Simulation summary

Q: What does r2SCAN+rVV10 give for VTe2 (R3m)?
A: The computed band gap is 0.00 eV.

Q: What does HISS+SOC give for AlMg<sub>3</sub>Pt<sub>2</sub>Y<sub>3</sub> (P-62m)?
A: The computed band gap is 0.00 eV.

Q: What does HSE06 give for C<sub>4</sub>VWZr<sub>2</sub>(11-20) (R3m) (6.3 Å slab)?
A: The computed band gap is 0.00 eV.

Q: What does HISS give for CuPY(11-20) (P-6m2) (9.7 Å slab)?
A: The computed band gap is 0.00 eV.

Q: What does vdW-DF2 give for Ni<sub>4</sub>Pt<sub>4</sub>Ru<sub>4</sub>TaTi<sub>3</sub> (Immm)?
A: The computed band gap is 0.00 eV.

Task: estimate the HSE06 result for BrNZn<sub>2</sub>(100) (Pna2<sub>1</sub>) (9.3 Å slab).
Answer: computed band gap 2.83 eV
When bulk BrNZn2 (Pna21) is measured, the band gap is 3.28 eV.

Q: What does PBEsol give for BrHORb<sub>2</sub> (P2<sub>1</sub>/m)?
A: The computed band gap is 3.42 eV.

Task: estimate the HSE06 result for Au<sub>2</sub>Mg<sub>8</sub>Pd(001) (Immm) (12.5 Å slab).
Answer: computed band gap 0.00 eV

Q: What does HISS give for a (10-10) film of GaLa<sub>6</sub>Sb<sub>2</sub> (slab thickness of about 15 Å, indexed in the ordered cell, La atoms nearest the surface replaced with Y)?
A: The computed band gap is 0.00 eV.

Q: What does r²SCAN give for Rh<sub>3</sub>V(0001) (P6<sub>3</sub>/mmc) (12.8 Å slab)?
A: The computed band gap is 0.00 eV.

Task: estimate the SCAN+rVV10 result for Ge<sub>2</sub>HgS<sub>2</sub>(11-20) (R-3m) (7.1 Å slab).
Answer: computed band gap 0.00 eV

Task: estimate the r²SCAN result for Mg<sub>2</sub>NiO<sub>3</sub>(11-20) (P-3m1) (4.5 Å slab).
Answer: computed band gap 0.27 eV

Q: What does HSE06 give for Bi<sub>4</sub>CeLaLi<sub>6</sub> (C2/m) (remark: doubtful)?
A: The computed band gap is 0.25 eV.

Q: What does HSE06+D3(BJ) give for NbTe2 (P63/mmc)?
A: The computed band gap is 0.00 eV.
In experiments on NbTe2 (C2/m), the band gap is 0 eV (a metal, no gap).

Task: estimate the HSE06 result for Mg3Ga (Cmcm).
Answer: computed band gap 0.00 eV

Q: What does HSE06 give for CdMgSSe (Cm)?
A: The computed band gap is 2.60 eV.

Task: estimate the HISS result for BaO<sub>3</sub>Pd(11-20) (P6<sub>3</sub>mc) (11.3 Å slab).
Answer: computed band gap 3.72 eV

Task: estimate the v2-sregTM result for AlGa3TeS2Se (Cm).
Answer: computed band gap 1.19 eV

Task: estimate the r²SCAN result for CoLi<sub>3</sub>O (R-3m) (remark: doubtful: the run may have ended in a false, metastable or unconverged electronic or spin state).
Answer: computed band gap 0.00 eV

Q: What does HSE06 give for AlGa<sub>2</sub>Mn<sub>3</sub> (Cmmm)?
A: The computed band gap is 0.00 eV.

Task: estimate the PBEsol result for CdCu<sub>2</sub>GeSSe<sub>3</sub> (Cm) (remark: doubtful: the gap is so narrow that the bands may be crossed or inverted).
Answer: computed band gap 0.02 eV

Q: What does CAM-B3LYP give for NaSbS2 (C2/m)?
A: The computed band gap is 4.09 eV.
As measured, NaSbS2 (C2/c) has an optical gap of 1.73 eV (at room temperature, by diffuse reflectance, on a powder).

Task: estimate the r2SCAN+D3(BJ)-ATM result for Al<sub>4</sub>Rh<sub>3</sub>(0001) (R-3m) (13.4 Å slab).
Answer: computed band gap 0.00 eV

Q: What does PBEsol give for Ca<sub>6</sub>IrPd<sub>3</sub>Sr<sub>4</sub> (P1)?
A: The computed band gap is 0.00 eV.